Task: estimate the r²SCAN result for TaMoC2 (P-3m1) (remark: without LO-TO splitting).
Answer: maximum zone-center phonon frequency (no LO-TO splitting) 649 cm-1

Task: estimate the PET-OMAD-S (machine-learned potential) result for Al5InN6 (P31m) (+3% biaxial strain in the (0001) plane, other dimensions held) (remark: without LO-TO splitting).
Answer: maximum zone-center phonon frequency (no LO-TO splitting) 690 cm-1

Task: estimate the PET-OMat-S (machine-learned potential) result for CoBi (P63/mmc) (remark: without LO-TO splitting).
Answer: maximum zone-center phonon frequency (no LO-TO splitting) 197 cm-1

Task: estimate the r²SCAN result for GaAl5P3As3 (P3m1) (+2% biaxial strain in the (0001) plane, other dimensions held) (remark: without LO-TO splitting).
Answer: maximum zone-center phonon frequency (no LO-TO splitting) 451 cm-1

Task: estimate the PET-OMAD-S (machine-learned potential) result for Y2BAlN4 (Pmm2) (remark: without LO-TO splitting).
Answer: maximum zone-center phonon frequency (no LO-TO splitting) 932 cm-1

Q: What does SevenNet-0+D3(BJ) (machine-learned potential) give for YGaAl2N4 (P-42m) (remark: without LO-TO splitting)?
A: The maximum zone-center phonon frequency (no LO-TO splitting) is 679 cm-1.

Task: estimate the GFN1-xTB (tight binding) result for ZnIn6SiN8 (P3m1) (remark: without LO-TO splitting).
Answer: maximum zone-center phonon frequency (no LO-TO splitting) 636 cm-1

Task: estimate the LDA result for Sc3BSn (Pm-3m) (remark: without LO-TO splitting).
Answer: maximum zone-center phonon frequency (no LO-TO splitting) 483 cm-1

Task: estimate the GGA-PBEsol result for BaSO3 (P21/m) (remark: without LO-TO splitting).
Answer: maximum zone-center phonon frequency (no LO-TO splitting) 929 cm-1

Task: estimate the PET-OMAD-S (machine-learned potential) result for Pb4Te2SeS (Cm) (remark: without LO-TO splitting).
Answer: maximum zone-center phonon frequency (no LO-TO splitting) 178 cm-1

Q: What does RPBE give for a sheet of CdF2 (+3.2% uniaxial strain along a shortest lattice vector) (remark: without LO-TO splitting)?
A: The maximum zone-center phonon frequency (no LO-TO splitting) is 307 cm-1.

Task: estimate the SevenNet-l3i5 (machine-learned potential) result for CoPt2Cu (I-4m2) (remark: without LO-TO splitting).
Answer: maximum zone-center phonon frequency (no LO-TO splitting) 192 cm-1

Q: What does PET-MAD-S 1.6 (machine-learned potential) give for AgCuSn2 (Pmm2) (remark: without LO-TO splitting)?
A: The maximum zone-center phonon frequency (no LO-TO splitting) is 193 cm-1.

Task: estimate the PBE+D3(BJ) result for BiSbSe2Te (R3m) (remark: without LO-TO splitting).
Answer: maximum zone-center phonon frequency (no LO-TO splitting) 181 cm-1
In experiments on it, the highest zone-centre phonon is 186.6 cm⁻¹ (5 K, polarised Raman scattering).

Q: What does EAM (force field) give for CoNi2Cu2 (R3m) (remark: without LO-TO splitting)?
A: The maximum zone-center phonon frequency (no LO-TO splitting) is 300 cm-1.

Task: estimate the GFN1-xTB (tight binding) result for TiS2 (P63/mmc) (remark: doubtful: it relaxed to a cell whose proportions differ from the given one's by over 8%; without LO-TO splitting).
Answer: maximum zone-center phonon frequency (no LO-TO splitting) 363 cm-1